zinc-blende CdTe (F-43m) by AM05 -> calculated E_g 0.74 eV [experiment: band gap 1.5 eV (sphalerite, at Γ)]
Y2In3N5 (R-3m) by DFT-PBEsol -> effective mass of electrons 0.15 m_e
Al3InN4 (Cm), +1.5% uniaxial strain along [010], other dimensions held by DFT-PBEsol -> elastic strain energy 2.454 meV per atom, σ (uniaxial, tension positive) 4.651 GPa
GaInSe₂ (R3m) by DFT (LDA) -> lowest optical phonon frequency at Γ (imaginary shown as negative) 47.29 cm⁻¹
Cu₃Ni (Cmmm), (100)-plane biaxial strain: -1.2% by EAM (force field) -> atomic volume 11.5 Å³/atom
BaO₆SrZr₂ (Amm2) by DFT (r2SCAN) -> effective mass of electrons 0.53 m_e
HgTiO3 (R-3c), -2% uniaxial strain along [1-100] by DFT-PBE -> calculated E_g 1.50 eV
GeNi₂Si (Pmc2₁), -0.5% [010] uniaxial strain by DFT-PBEsol -> atomic volume 12.5 Å³/atom
GeMg₂O₆Sn (R3) by hybrid DFT (HSE06) -> calculated direct band gap 4.808 eV
MgZnO2 (R-3m) by PW91 -> calculated E_g 2.50 eV [experiment: MgZnO2 (alloy, P63mc): band gap 4.5 eV (film)]
indium(I) bromide (InBr), sheet by DFT (r2SCAN) -> effective mass of electrons 0.31 m_e
C₅Si₄Sn (I-4m2) by GFN1-xTB (tight binding) -> m_h* (harmonic average over directions) 0.791 m_e, G_VRH 119.7 GPa, E_VRH 298.4 GPa, elastic constant C11 409.0 GPa, elastic constant C12 57.38 GPa
Co₇Ge₆Hf₄ (Im-3m), (110) biaxial strain, ε_∥ = +1.5%, ε_⊥ = 0 by DFT-PBE -> mean distance to the closest neighbouring atom 2.520 Å, shortest center-to-vertex distance in the Ge coordination polyhedron 2.423 Å, longest Ge bond length in the first coordination shell 2.539 Å
Al₄AsP₂Sb (Pmm2), +1% [100] uniaxial strain by DFT-PBE -> calculated E_g 0.70 eV
RuRhAl2 (P4/mmm) by DFT-PBE -> atomic volume 13.5 Å³/atom
BiCl₂PSn₂, sheet by DFT-PBEsol -> m_h* (harmonic average over directions) 0.112 m_e